formula  space group  case  functional  remark  result  experiment
monoclinic Sc2AlInSi4O14  C2  -  RPBE  doubtful: it includes the strain energy of another functional's geometry  ΔH_mix relative to ScInSi2O7 (C2) and ScAlSi2O7 (C2) 14.21 meV atom⁻¹  -
titania-B(001) surface  -  19.0 Å thick film  DFT-HSE06  -  calculated bandgap 3.96 eV  TiO2 (TiO2 (B), C2/m): band gap = 3.0 eV (n-type)
wurtzite zinc telluride(10-10) surface  -  7.4 Å thick film  DFT-PBEsol  -  surface formation energy 0.29 J/m2  ZnTe (F-43m): surface energy = 0.56 J/m² ((110) face, fracture energy, fracture experiments)
trigonal silver gallium oxide (AgGaO2)  P3m1  (11-20)-oriented surface, 6.3 Å thick film  DFT-PBEsol  -  average distance from each atom to its closest neighbor 1.932 Å; geometric slab thickness excluding atomic radii 5.136 Å; min. internuclear distance 1.776 Å  -
PtCu3  Pm-3m  Ir substituting for Pt, 1 in 8  DFT (LDA)  doubtful: it includes the strain energy of another functional's geometry  substitution energy E_sub 1.15 eV  -
trigonal WSeTe  P-3m1  two-dimensional crystal, 1 monolayer  GLLB-SC  -  electron effective mass 0.35 m_e  -
monoclinic zirconium dioxide(010) surface  P2_1/c  5.2 Å thick film  DFT (LDA)  -  calculated bandgap 2.19 eV  bulk ZrO2 (P21/c): band gap = 5.5 eV
ZrSeTe  -  two-dimensional crystal, biaxially strained in-plane by -2%  DFT-PBE  -  density of states within about 0.4 eV of the Fermi energy 0.273 states/eV per atom  -
orthorhombic Sn2GeSi3N8  Imm2  -  DFT-r2SCAN  -  calculated largest energy gap near the Fermi level 1.782 eV; calculated highest occupied to lowest unoccupied eigenvalue gap 1.782 eV  -
trigonal MgCd2SeTe2(11-20) surface  P3m1  9.1 Å thick film  DFT (LDA)  -  EA 4.22 eV  -
CoNi3Si4  -  (100) film, about 8 Å thick (on the ordered crystal's own axes), with Ge for the outermost Si  DFT-PBE  -  work function 4.91 eV  -
wurtzite aluminum antimonide(10-10) surface  -  15.1 Å thick film  PBE+D2  doubtful: it includes the strain energy of another functional's geometry  surface formation energy 0.65 J/m2  -
tetragonal Be3Ni(100) surface  I4/mmm  7.8 Å thick film  DFT-r2SCAN  doubtful: it includes the strain energy of another functional's geometry  surface formation energy 2.47 J/m2  -
orthorhombic HfMoC  Pnma  neutral Hf self-interstitial, 24-atom supercell, elemental reference states  vdW-DF2  doubtful: it includes the strain energy of another functional's geometry  E_form 7.71 eV  -
tetragonal AgCuIn4(100) surface  I422  10.1 Å thick film  DFT-PBEsol  -  work function 4.08 eV  -
monoclinic TiSi2O6  C2  P on the O site (site 3 of 3), 1 out of 24  DFT-PBE  -  net magnetic moment of the simulation cell (spin only) 1 μ_B; largest on-site spin moment 0.334 μ_B  -